AsBi₃Se₂Te₄ in Imm2 | PET-MAD-S 1.6 (machine-learned potential) | volume: 31 Å³/atom
La₄Y₃AlO₁₂ in P-1, biaxial ε_∥ = -1.2%, (100) plane | HSE06 | computed band gap: 6.0 eV
Pt3TeS3Se2 in P3m1, -3% biaxial strain in the (0001) plane | HSE06+D3(BJ) (remark: doubtful) | computed smallest direct gap: 1.378 eV
VW₃Se₅Te₃ in P3m1 | r2SCAN+rVV10 | net moment: 0.1 μB/atom
yttrium gallium garnet (YGG) | PBEsol | computed band gap: 3.5 eV; vs observed: band gap 6.6 eV (garnet, 298 K)
TaMo2S4 in C2/m | RPA@PBEsol (remark: doubtful: it includes the strain energy of another functional's geometry) | energy of formation: -0.9 eV/atom
ordered InBr₀.₈I₀.₂ in C2/m, under +2.4% shear between [001] and [010] | WC | computed smallest direct gap: 0.925 eV
C₁₀H₈I₂N₂Pt in C2/c | HSE06+D3(BJ) (remark: doubtful) | hole mass (harmonic mean over directions): 2.869 m_e
SrCrF₆ in Fm-3m | PBEsol | volume: 19 Å³/atom; vs observed: SrCrF6 (R-3m): volume 12.52 Å³/atom (diffraction)
ZrSn in Cmcm | PBEsol | energy of formation: -0.5 eV/atom
MgZrN₂ in I4₁/amd | PET-MAD-S 1.6 (machine-learned potential) | shear modulus (Hill average): 142.2 GPa | Young's modulus (Hill average): 340.1 GPa | elastic constant C11: 405.9 GPa | elastic constant C12: 120.9 GPa | elastic constant C13: 104.6 GPa | elastic constant C33: 253.5 GPa
Y₄AgZn in P4/mmm | PBEsol | density of states within about 0.2 eV of the Fermi level: 1.418 states/eV per atom
TiNbMo₅ in Fmm2, under uniaxial strain of +0.5% in the [010] direction | r2SCAN | lattice constant a: 3.167 Å | lattice constant b: 4.543 Å | lattice constant c: 31.36 Å | density: 9.133 g/cm³ | mean distance to the nearest neighbour: 2.712 Å | shortest distance from Ti to its first shell of neighbours: 2.722 Å
MnZnS2 in P3m1, spins alternating (0001) planes | PBEsol | largest spin moment on one atom: 4.233 μB | energy relative to the ferromagnetic start: -23.82 meV per Mn atom
NbSnS₂Se₂ in P-3m1 | optB86b-vdW | density of states within about 0.2 eV of the Fermi level: 0.406 states/eV per atom
VPt₂Ge in I4/mmm, with the lattice vectors of VNi₂Ge | OFR2 | net moment: 0.3 μB/atom
WN (tungsten mononitride) in P6₃/mmc | r2SCAN-L | volume: 10 Å³/atom; vs observed: WN (P-6m2): volume 10.23 Å³/atom (diffraction)
fcc elemental silver | GFN1-xTB (tight binding) | bulk modulus: 112 GPa; vs observed: bulk modulus 100 GPa (fcc)
Pd₂Co₈Ni in C2/m | PBEsol | energy of formation: 0.1 eV/atom
BaPb₃ in R-3m, under uniaxial strain of +1.5% in the [0001] direction | PBEsol (remark: doubtful) | energy relative to the unstrained cell: 1.290 meV/atom
Bi2O2ClBr, sheet, +1% biaxial strain in its plane | GLLB-SC | computed band gap: 4.5 eV
Au₂CdSiS₃Se in Cm | mBJ | mean electron mass: 0.63 m_e
Ta₂Ga₃ in P-1 | PBEsol (remark: doubtful: it relaxed to a cell whose proportions differ from the given one's by over 8%) | density of states within about 0.2 eV of the Fermi level: 0.404 states/eV per atom
Ti₆ZnSn in P4/mmm, under uniaxial strain of -1% in the [001] direction | r2SCAN | volume: 17 Å³/atom
Cs3SO4Cl in P-43m | r2SCAN+rVV10 | energy of formation: -2.0 eV/atom
monoclinic CaSi₂O₅ | SevenNet-l3i5 (machine-learned potential) | volume: 10 Å³/atom; vs observed: volume 10.00 Å³/atom (diffraction)
Ag₅Pd₃Al in Imm2, biaxial ε_∥ = -2.4%, (010) plane | r2SCAN | lattice constant a: 3.786 Å | lattice constant b: 9.065 Å | lattice constant c: 8.340 Å | density: 10.27 g/cm³ | mean distance to the nearest neighbour: 2.694 Å | shortest distance from Al to its first shell of neighbours: 2.641 Å
NaLi2CrO4 in I-42m, at 2.5 GPa | HSE06 | largest spin moment on one atom: 0.982 μB
TaNiGe in P-62m | TPSS | density of states within about 0.2 eV of the Fermi level: 0.722 states/eV per atom
Cd4ZnSeTe4 in R3m | mBEEF | computed smallest direct gap: 0.936 eV
ordered Zr₁.₅Ti₁.₅Pb in P-6m2 | PBEsol | density of states within about 0.2 eV of the Fermi level: 1.040 states/eV per atom
RuCu₂Pt₂Pd₄ in Imm2 | LDA (remark: doubtful: the smearing may have much effect on the result) | net moment: 0.2 μB/atom